| Crystal | Symmetry | System | Method | Remark | Average volume per atom [Å^3/atom] | experiment |
|---|---|---|---|---|---|---|
| AlB2-type MnB2 | - | - | DFT (LDA) | - | 7.2 | volume 7.93 Å³/atom (diffraction) |
| w-BN | P63mc | - | DFT (r2SCAN) | - | 5.9 | BN (F-43m): volume 5.91 Å³/atom (diffraction) |
| NaBiSn2O6 | R3 | - | HSE03+SOC | - | 12.9 | - |
| Mg3CuAg2 | P4/mmm, tetragonal | - | MS-PBEl | - | 17.2 | - |
| Fe4Si3Ge | Im-3m, cubic | - | TPSS | - | 10.6 | - |
| Mg2Sc3TiC2Sn2 | Fmmm, orthorhombic | - | DFT (r2SCAN) | - | 17.4 | - |
| HfVGe | P4/nmm, tetragonal | - | DFT (PBEsol) | - | 16.1 | - |
| BaCuBSe3 | C2/m, monoclinic | under 6 GPa | hybrid DFT (HSE06) | - | 21.6 | - |
| zinc-blende BP | - | uniaxial strain ε = -1.2% along [001] | DFT (PBEsol) | - | 11.5 | unstrained BP (F-43m): volume 11.68 Å³/atom (diffraction) |
| ZrZnAlIn | Pmmm, orthorhombic | - | optPBE-vdW | - | 18.9 | - |
| Cs2NaZnF6 | Fm-3m, cubic | under 16 GPa | HSEsol | - | 13.0 | - |
| Al3NAs2 | P3m1, trigonal | - | PET-OMat-S (machine-learned potential) | - | 18.8 | - |
| K2YScTe4 | P2/m, monoclinic | - | DFT (PBEsol) | - | 32.9 | - |
| VMo3 | Fm-3m | - | hybrid DFT (HSE06) | - | 14.8 | - |
| RuNi2Cu | P-6m2 | -0.75% uniaxial strain along [1-100] | DFT (r2SCAN) | - | 11.6 | - |
| Zr2AgIn | Cmmm | - | PET-MAD-S 1.6 (machine-learned potential) | - | 20.8 | - |
| Be5Pd | F-43m | - | hybrid DFT (HSE06) | - | 8.8 | - |
| In4GeSb2Te | I-42m, tetragonal | - | DFT (r2SCAN) | - | 34.0 | - |
| C2F6S | P21/m, monoclinic | - | BEEF-vdW | - | 14.3 | - |
| ThCr2Si2-type BaRh2As2 | - | - | rSCAN | - | 21.4 | - |
| MgRhCuGa | F-43m, cubic | - | PET-OMAD-S (machine-learned potential) | - | 13.7 | - |
| CoFeSb | P4/nmm, tetragonal | - | PET-OMat-S (machine-learned potential) | - | 15.3 | - |
| TiNb5C3 | R3, rhombohedral | - | r2SCAN+SOC | - | 13.9 | - |
| TaRuC | P-62m, hexagonal | - | PET-OMAD-S (machine-learned potential) | - | 11.6 | - |
| Li2Pd3Zn | P4/mmm, tetragonal | - | N12 | - | 13.3 | - |
| monoclinic SiAs | C2/m, monoclinic | - | rev-vdW-DF2 | - | 23.0 | - |
| La3ScO | Pm-3m, cubic | - | DFT (LDA) | - | 24.8 | - |
| In2AlP2As | P-3m1 | - | DFT (PBEsol) | - | 19.5 | - |
| RbCuSeTe2 | C2/c | - | MACE-MPA-0 (machine-learned potential) | - | 31.3 | - |
| Ca3Zn2Ga | P4/mmm, tetragonal | ε_biax = +1% in the (100) plane | MS-B86bl | - | 25.7 | - |
| KRbAl2S4 | Pm | - | DFT (PBEsol) | - | 30.0 | - |
| CsLiMnTe2 | I-4m2 | +0.8% biaxial strain in the (001) plane | hybrid DFT (HSE06) | not the ground state | 33.8 | - |